| Formula | Symmetry | Functional | Volume [Å³ per atom] | observed |
|---|---|---|---|---|
| Li2NaTa3O9 | P-3m1, trigonal | PBEsol | 12.3 | - |
| Ge2AlGa3O8 | P1, triclinic | MACE-MPA-0 (machine-learned potential) | 15.3 | - |
| RhCu2 | Fd-3m, cubic | PBEsol | 12.1 | - |
| LaOI | P4/nmm | r2SCAN+D3(BJ) | 26.3 | volume = 26.12 Å³/atom (diffraction) |